chalcopyrite zinc silicon arsenide (space group I-42d) by PET-MAD-S 1.6 (machine-learned potential) -> isotropic average of the lattice thermal conductivity tensor at 300 K 24.14 W/(m·K), κL perpendicular to c at 300 K 24.66 W/(m·K), lattice thermal conductivity in the c direction at 300 K 23.09 W/(m·K), isotopically pure lattice thermal conductivity κ_pure at 300 K, averaged over x, y and z 25.18 W/(m·K); vs expt.: thermal conductivity = 14 W/(m K) (298 K), thermal conductivity = 14 W/(m K) (300 K)
Al₅GaP₆ (space group P-4m2), P = 2 GPa by PET-OMat-S (machine-learned potential) -> isotropic average of the lattice thermal conductivity tensor at 300 K 45.25 W/(m·K), κL perpendicular to c at 300 K 50.96 W/(m·K), lattice thermal conductivity in the c direction at 300 K 33.82 W/(m·K), isotopically pure lattice thermal conductivity κ_pure at 300 K, averaged over x, y and z 45.84 W/(m·K)
rock-salt barium telluride (space group Fm-3m) by PET-MAD-S 1.6 (machine-learned potential) -> isotropic average of the lattice thermal conductivity tensor at 300 K 7.949 W/(m·K), isotopically pure lattice thermal conductivity κ_pure at 300 K, averaged over x, y and z 8.164 W/(m·K)
Mg3BeO4 (space group P63mc) by PET-OMAD-S (machine-learned potential) -> isotropic average of the lattice thermal conductivity tensor at 300 K 26.82 W/(m·K), κL perpendicular to c at 300 K 23.90 W/(m·K), lattice thermal conductivity in the c direction at 300 K 32.66 W/(m·K), isotopically pure lattice thermal conductivity κ_pure at 300 K, averaged over x, y and z 27.70 W/(m·K)
AsBeNa (space group P4/nmm) by r2SCAN (remark: doubtful: two programs disagree under PBEsol) -> isotropic average of the lattice thermal conductivity tensor at 300 K 8.692 W/(m·K), κL perpendicular to c at 300 K 11.25 W/(m·K), lattice thermal conductivity in the c direction at 300 K 3.571 W/(m·K), isotopically pure lattice thermal conductivity κ_pure at 300 K, averaged over x, y and z 8.692 W/(m·K)
kesterite-type CZTSe, [001] axis strained uniaxially by -3% by PET-OMAD-S (machine-learned potential) -> isotropic average of the lattice thermal conductivity tensor at 300 K 6.097 W/(m·K), κL perpendicular to c at 300 K 6.161 W/(m·K), lattice thermal conductivity in the c direction at 300 K 5.968 W/(m·K), isotopically pure lattice thermal conductivity κ_pure at 300 K, averaged over x, y and z 6.173 W/(m·K); vs expt.: unstrained Cu2ZnSnSe4 (I-4): thermal conductivity = 3.2 W/(m K)
rutile HfO2 (space group P42/mnm), +2% biaxial strain in the (001) plane by PET-OMat-S (machine-learned potential) -> isotropic average of the lattice thermal conductivity tensor at 300 K 17.08 W/(m·K), κL perpendicular to c at 300 K 13.55 W/(m·K), lattice thermal conductivity in the c direction at 300 K 24.13 W/(m·K), isotopically pure lattice thermal conductivity κ_pure at 300 K, averaged over x, y and z 17.16 W/(m·K); vs expt.: unstrained HfO2 (phase not stated): thermal conductivity = 1.73 W/(m K) (ceramic, density 9.0 g/cm3), thermal conductivity = 1.14 W/(m K) (298 to 698 K)
HfSiO₄ (hafnium silicate) (space group P-42₁m) by PET-MAD-S 1.6 (machine-learned potential) -> isotropic average of the lattice thermal conductivity tensor at 300 K 6.999 W/(m·K), κL perpendicular to c at 300 K 6.740 W/(m·K), lattice thermal conductivity in the c direction at 300 K 7.516 W/(m·K), isotopically pure lattice thermal conductivity κ_pure at 300 K, averaged over x, y and z 7.026 W/(m·K); vs expt.: HfSiO4 (I41/amd): thermal conductivity = 11 W/(m K) (polycrystal, 295 K), thermal conductivity = 13.3 W/(m K) (polycrystal, 97.6% dense, 303 K, laser flash and hot disk)